crystal  symmetry  case  theory  remark  result  expt.
RbHg2 (100) surface  Imma, orthorhombic  film thickness 5.3 Å  r²SCAN  doubtful: it includes the strain energy of another functional's geometry  surface energy σ 0.26 J/m^2  -
face-centered cubic palladium (110) surface  -  film thickness 11.0 Å  optB88-vdW  -  E_vac − E_F 5.04 eV  work function 5.2 eV ((110) face)